Calculated properties

MS0 gives Cu3Au-type Pt$_3$Sn ((001) biaxial strain, ε = -2%) a theoretical energy gap of 0.00 eV. hybrid DFT (HSE06) predicts that Pt$_4$AgTiCu$_4$ in Pmmm ((100) biaxial strain, ε = -1.5%) has a theoretical energy gap of 0.00 eV. DD-r2SCANH predicts that BaHSBr in P63mc has a theoretical energy gap of 6.33 eV. evGW0@r2SCAN gives K$_2$HgSe in Fm-3m a theoretical energy gap of 2.91 eV. hybrid DFT (HSE06) predicts that CV$_2$ in P-3m1 (+1% [0001] uniaxial strain) has a theoretical energy gap of 0.00 eV. When unstrained VC0.5 (alloy, orthorhombic, Pbcn) is measured, the band gap is 0 eV (a metal, no gap). HISS predicts that Ti2Cd in I4/mmm (on the lattice of Ti2Zn) has a theoretical energy gap of 0.00 eV. hybrid DFT (HSE06) predicts that Zn$_2$Ge$_2$P$_3$Sb in C2 (-3.6% [010] uniaxial strain) has a theoretical energy gap of 1.30 eV. r2SCAN+SOC gives HfTiAl$_2$ in P4/mmm (strained +4.5% in shear between [001] and [110]) a theoretical energy gap of 0.00 eV. TASK predicts that In$_3$AlSb$_2$As$_2$ in C2 (at 2 GPa) has a theoretical energy gap of 1.29 eV. DFT (PBEsol) gives BeZn$_4$Te$_5$ in I-4m2 a theoretical energy gap of 1.57 eV. hybrid DFT (HSE06) gives β-cristobalite SiO2 in I-42d (+4.5% biaxial strain in the (110) plane) a theoretical energy gap of 7.14 eV. In the lab, unstrained SiO2 (phase not stated) shows a band gap of 9.0 eV (300 K). DFT (r2SCAN) gives BeZn$_2$STe$_2$ in P6$_3$mc ((11-20) biaxial strain, ε = -3%) a theoretical energy gap of 0.91 eV. HISS gives Fr$_2$Na$_3$I$_2$Cl$_3$ in Cm a theoretical energy gap of 4.95 eV. hybrid DFT (HSE06) predicts that MgTiPd$_2$ in Fm-3m (same cell size and shape as MgHfPd$_2$) has a theoretical energy gap of 0.00 eV. DFT (r2SCAN) predicts that TiRuAl$_2$ in F-43m has a theoretical energy gap of 0.62 eV. hybrid DFT (HSE06) predicts that NbZn$_6$Sn in P4/mmm (same cell size and shape as NbPd$_6$Sn) has a theoretical energy gap of 0.00 eV. hybrid DFT (HSE06) gives Y$_2$PtAu in P4/mmm (same cell size and shape as Ca$_2$PtAu) a theoretical energy gap of 0.00 eV. GW (G0W0@HSE06) gives MgAl2GeN4 in I-42m a theoretical energy gap of 5.26 eV. hybrid DFT (HSE06) gives Sn$_4$ZnPbS$_2$Te$_4$ in Cm a theoretical energy gap of 0.80 eV. RS-DDH+SOC predicts that Pb3GeSSe3 in Cm has a theoretical energy gap of 0.61 eV. TM gives rhombohedral NiF$_3$ in R-3c a theoretical energy gap of 0.00 eV. r2SCAN+D3(BJ) gives Mo3PtS7Te in P3m1 a theoretical energy gap of 0.00 eV. DD-r2SCANH predicts that Ba$_2$CaV$_2$O$_8$ in R-3m has a theoretical energy gap of 6.78 eV. HSE12s gives AgAl$_5$ in P-3m1 a theoretical energy gap of 0.00 eV. mBEEF predicts that In$_4$P$_3$Bi in P-43m (same cell size and shape as In$_4$As$_3$Bi) has a theoretical energy gap of 0.00 eV. hybrid DFT (HSE06) gives MgIn$_2$ZnF$_6$ in Fm-3m a theoretical energy gap of 3.66 eV. rVV10 predicts that Bi$_3$SbSe$_2$Te$_4$ in Pm (remark: doubtful: the gap is so narrow that the bands may be crossed or inverted) has a theoretical energy gap of 0.06 eV. HSEsol gives B$_3$AlPSb$_3$ in R3m a theoretical energy gap of 0.00 eV. hybrid DFT (HSE06) gives Zr$_2$PtCuAl$_4$ in Amm2 a theoretical energy gap of 0.00 eV. hybrid DFT (HSE06) predicts that Y$_2$ZrP$_3$ in I4/mmm ((001) biaxial strain, ε = +1%) has a theoretical energy gap of 0.00 eV. hybrid DFT (HSE06) predicts that LiRuGa$_2$ in Fm-3m has a theoretical energy gap of 0.00 eV. hybrid DFT (HSE06) predicts that CuCNS in P63mc has a theoretical energy gap of 3.25 eV. Experimentally, CuCNS (P63mc) has a band gap of 3.6 eV.